YTaO4 (space group No. 115) by PBEsol → theoretical band gap E_g 2.3 eV [experiment: YTaO4 (phase not stated): optical gap 5.1 eV (absorbance spectrum)]
GaAlAsSb (space group No. 160) by HSE06+D3(BJ) → theoretical band gap E_g 1.1 eV
In6AsSb5 (space group P3m1), +3% biaxial strain in the (0001) plane by PBEsol+D3(BJ) → theoretical band gap E_g 0.0 eV
CdZnPbGeO6 (space group No. 146) by PBEsol → theoretical band gap E_g 0.5 eV
ZnBC (space group P-6m2) by rev-vdW-DF2 → theoretical band gap E_g 0.0 eV
PbBeS2 (space group No. 156) by rev-vdW-DF2 → theoretical band gap E_g 0.6 eV
Ba2CaWS6 (space group No. 87), +2% isotropic strain within the (100) plane by HSE06@PBE (remark: doubtful: the step to a band edge, which was taken from another method's bands, may not hold here) → theoretical band gap E_g 1.1 eV
spinel ZnAl2S4, uniaxial strain ∥ [110]: +1.6% by HSE06@PBE → theoretical band gap E_g 3.2 eV [experiment: unstrained ZnAl2S4 (Fd-3m): band gap 3.5 eV (single crystal, 300 K, optical absorption edge)]
AlN (space group F-43m), +1.5% uniaxial strain along [111] by GW (G₀W₀@PBE) → theoretical band gap E_g 4.6 eV [experiment: unstrained AlN (zinc blende, F-43m): band gap 5.34 eV (indirect)]
PtBi2 (space group No. 164) by PBEsol → theoretical band gap E_g 0.0 eV [experiment: PtBi2 (phase not stated): band gap 0 eV (a metal, no gap)]
SnTe (space group F-43m) by HSE06 → theoretical band gap E_g 0.3 eV [experiment: SnTe (NaCl type, Fm-3m): band gap 0.3 eV]
WMoZn12 (space group R-3m), -1.5% biaxial strain in the (0001) plane by PW91 → theoretical band gap E_g 0.0 eV
SnPtS4 (space group P2/m) by optB86b-vdW → theoretical band gap E_g 0.7 eV
ordered Zr0.25Hf0.75O2 (space group No. 21), in the ZrTi3O8 lattice by PBE → theoretical band gap E_g 4.5 eV
BN (space group No. 187), +4.5% isotropic strain within the (0001) plane by GFN1-xTB (tight binding) → theoretical band gap E_g 3.6 eV [experiment: unstrained BN (P-6m2): optical gap 6.04 eV (deep-UV cryogenic micro-photoluminescence of the exciton)]
rock-salt MgO by HSE06@PBE → theoretical band gap E_g 6.2 eV [experiment: band gap 7.83 eV (rock salt)]
SnGeSSe (space group No. 6), [010]–[100] shear strain: +2.25% by rev-vdW-DF2 → theoretical band gap E_g 0.6 eV
Li2GeMoS6 (space group No. 148) by HSE06 → theoretical band gap E_g 0.0 eV
Co3NiSi8 (space group No. 47), +2% isotropic strain within the (001) plane by PBEsol → theoretical band gap E_g 0.0 eV
ZrPtNi2Si4 (space group No. 6) by WC → theoretical band gap E_g 0.0 eV
Sc2InAl2N5 (space group No. 160) by B3LYP → theoretical band gap E_g 2.4 eV
SrTiO3 (space group No. 38) by GW (G₀W₀@PBE) → theoretical band gap E_g 3.4 eV [experiment: SrTiO3 (perovskite): band gap 3.2 eV (n-type anode, band-gap light photon energy)]
cubic CdF2 by PBE0@PBE → theoretical band gap E_g 5.7 eV [experiment: band gap 7.8 eV (an indirect gap, at an unstated temperature)]
AuCu4In3 (space group P-6m2) by LDA → theoretical band gap E_g 0.0 eV
ordered GaAs0.75P0.25 (space group No. 8), -2% isotropic strain within the (001) plane by LDA → theoretical band gap E_g 0.7 eV [experiment: GaAs0.75P0.25 (alloy, F-43m): band gap 1.72 eV (film, photoluminescence)]
KBi4O6I (space group No. 191) by HSEsol → theoretical band gap E_g 3.1 eV
LuLaTe6, sheet, +1.2% biaxial strain in its plane by PBEsol → theoretical band gap E_g 0.0 eV
GaAlNAs (space group No. 160), uniaxial strain ∥ [0001]: +1% by r2SCAN → theoretical band gap E_g 0.0 eV
Mg2AlGa3O8 (space group R-3m) by PBEsol → theoretical band gap E_g 3.5 eV
MgGeO3 (space group P4mm) by HSE06 → theoretical band gap E_g 3.1 eV [experiment: MgGeO3 (Pbca): optical gap 5.68 eV (polycrystal, 295 K, diffuse reflectance)]
ordered Cd0.5Zn0.5Se (space group No. 160) by HSE06@PBE → theoretical band gap E_g 1.4 eV [experiment: Cd0.5Zn0.5Se (alloy, F-43m): band gap 2.1 eV (experimental value quoted from Adachi's 2009 compilation)]
NaLiAl2O4 (space group No. 7), -1% isotropic strain within the (100) plane by HSE06@PBE → theoretical band gap E_g 5.8 eV